{"compound": "Mg2CuAl", "system": "(0001)-cut slab, about 13 Å thick (on the ordered crystal's own axes)", "method": "HISS", "computed band gap [eV]": 0.00}
{"compound": "hexagonal MgCu3Ga2", "space_group": "P6_3/mmc, No. 194", "system": "(10-10) face, 10.8 Å film", "method": "HISS", "computed band gap [eV]": 0.00}
{"compound": "InGa4As3Sb2", "space_group": "R3m", "system": "(11-20) surface, 6.3 Å film", "method": "SG4", "computed band gap [eV]": 0.22}
{"compound": "cubic K2IrBr6", "space_group": "Fm-3m, No. 225", "system": "(1 1 1) face, 11.7 Å film", "method": "HISS+SOC", "computed band gap [eV]": 0.00}
{"compound": "trigonal CsLiSnCl6", "space_group": "P312, No. 149", "method": "HSE", "computed band gap [eV]": 4.54}
{"compound": "Rb3K3Cd6As4P2", "space_group": "C2/m", "method": "CAM-B3LYP", "computed band gap [eV]": 2.96}
{"compound": "ZrRh5In4", "space_group": "P4/mmm", "system": "(110) surface, 4.6 Å film", "method": "r²SCAN", "computed band gap [eV]": 0.00}
{"compound": "monoclinic MgZn3O4", "space_group": "C2/m, No. 12", "observed": "MgZn3O4 (alloy, P63mc): band gap 3.83 eV (film, optical absorption)", "method": "HSE", "computed band gap [eV]": 3.14}